Computed values

At the HSEsol level, WVS₃Te in #156 shows a theoretical E<sub>g</sub> of 0.00 eV.
According to DFT-LDA, Pb3SiS8 in R-3m (+1.6% biaxial strain in the (0001) plane, other dimensions held) has a theoretical E<sub>g</sub> of 0.00 eV.
According to HSE06@PBE, W3MoSe8 in P-6m2 (at 2 GPa) has a theoretical E<sub>g</sub> of 1.10 eV.
At the DFT (PBEsol) level, NbVO<sub>4</sub> in Cmmm (+1.5% biaxial (001) strain at constant perpendicular cell length) shows a N(E) within ~0.2 eV of E<sub>F</sub> of 0.542 states/eV per atom, a near-E<sub>F</sub> spin polarization of 81.38 %, a largest local spin magnetic moment μ<sub>spin</sub> of 1.505 Bohr magnetons, a ΔE vs. the undeformed cell of 6.948 meV/atom and a ⟨σ<sub>∥</sub>⟩ (tension positive) of 7.186 GPa.
At the DFT (PBEsol) level, AlGa<sub>2</sub>SbAs<sub>2</sub> in P3m1 shows a V/N of 24.8 Å³ per atom.
According to DFT (PBE), Y3GaN4 in P3m1 (at 16 GPa) has a cell length a of 3.805 Å, a c lattice constant of 9.255 Å, a density of 5.617 g/cm³, a mean nearest-neighbour distance of 2.197 Å, a shortest Ga–neighbor distance in the first coordination shell of 2.197 Å and a maximum first-shell Ga–neighbour separation r<sub>max</sub> of 2.197 Å.
According to DFT (PBEsol), ordered Sc<sub>0.5</sub>Al<sub>0.5</sub>N in P3m1 has a formation enthalpy of -1.54 eV atom⁻¹.
At the rigid-ion Morse (force field) level, spinel CoCr2O4 in Fd-3m (-1.6% biaxial strain in the (001) plane) shows a ΔE vs. the undeformed cell of 4.014 meV/atom and a ⟨σ<sub>∥</sub>⟩ (tension positive) of -3.896 GPa.
According to vdW-DF, PtCoW<sub>2</sub>P<sub>2</sub> in Pmn2<sub>1</sub> (-0.5% (001) biaxial strain) has a theoretical E<sub>g</sub> of 0.00 eV.
At the WC level, ordered Mg<sub>2</sub>Ge<sub>0.5</sub>Si<sub>0.5</sub>O<sub>4</sub> in P3m1 shows a theoretical min. direct gap of 3.901 eV.
At the DFT (PBEsol) level, ordered Sc<sub>0.2</sub>Ga<sub>0.4</sub>Al<sub>0.4</sub>N in R3m (under an applied pressure of 2.5 GPa) shows a theoretical E<sub>g</sub> of 2.65 eV.
At the PET-OMat-S (machine-learned potential) level, ordered Ga<sub>0.5</sub>In<sub>1.5</sub>O<sub>3</sub> in Pm (+3% [100] uniaxial strain, lateral dimensions fixed) shows a ΔE vs. the undeformed cell of 8.335 meV/atom and a uniaxial stress (+ tensile, − compressive) of 6.640 GPa.
According to DFT (PBEsol), Au<sub>3</sub>RbPI in P3m1 (remark: doubtful: the gap is so narrow that the bands may be crossed or inverted) has a theoretical E<sub>g</sub> of 0.08 eV.
According to PET-MAD-S 1.6 (machine-learned potential), ordered In<sub>0.5</sub>Al<sub>0.5</sub>BAs<sub>2</sub> in R3m (remark: without LO-TO splitting) has a highest Γ-point phonon frequency of 655 cm^-1.
At the SevenNet-0 (machine-learned potential) level, LaAl3C3 in P63/mmc shows a V/N of 13.4 Å³ per atom.
According to DFT-LDA, NiAs-type CrSb in P6<sub>3</sub>/mmc has a N(E) within ~0.2 eV of E<sub>F</sub> of 0.644 states/eV per atom, a mean magnitude of the group velocity on the Fermi surface of 4.121 10⁵ m/s, a near-E<sub>F</sub> spin polarization of 20.14 % and a largest local spin magnetic moment μ<sub>spin</sub> of 2.461 Bohr magnetons. Measurements on CrSb (P63/mmc) find an ordered moment of 2.7 μB (B8_1 (NiAs type), for Cr, given as 2S, below Neel point, neutron diffraction).
At the HSE06 hybrid DFT level, FeTeSe in Pmn2<sub>1</sub> (+2% (001) biaxial strain) shows a theoretical E<sub>g</sub> of 1.40 eV.
According to HSE06@PBE, ZrSi2O6 in C2 (-2% uniaxial strain along [100]) has a theoretical min. direct gap of 7.088 eV.
At the SevenNet-0 (machine-learned potential) level, Ca2NbSnO6 in P4/mmm (remark: without LO-TO splitting) shows a highest Γ-point phonon frequency of 707 cm^-1.
According to DFT (PBEsol), NbLiKCl<sub>6</sub> in F-43m has a V/N of 24.8 Å³ per atom.
According to DFT (PBEsol), cubic CdO2 in Pa-3 has a V/N of 12.5 Å³ per atom.
At the MACE-MPA-0 (machine-learned potential) level, Mn<sub>2</sub>ZnS<sub>4</sub> in Fd-3m shows a V/N of 18.0 Å³ per atom.
At the DFT (PBE) level, AlIn<sub>2</sub>N<sub>3</sub> in Cmc2<sub>1</sub> (-2.4% (100) biaxial strain) shows a cell length a of 10.50 Å, a b of 5.785 Å, a c lattice constant of 5.372 Å, a density of 6.076 g/cm³, a mean nearest-neighbour distance of 1.982 Å and a shortest In–neighbor distance in the first coordination shell of 2.163 Å.
According to DFT (PBE), GeO<sub>2</sub> in Cc has a V/N of 16.9 Å³ per atom. As measured, GeO2 (P42/mnm) has a volume of 9.21 Å³/atom (diffraction).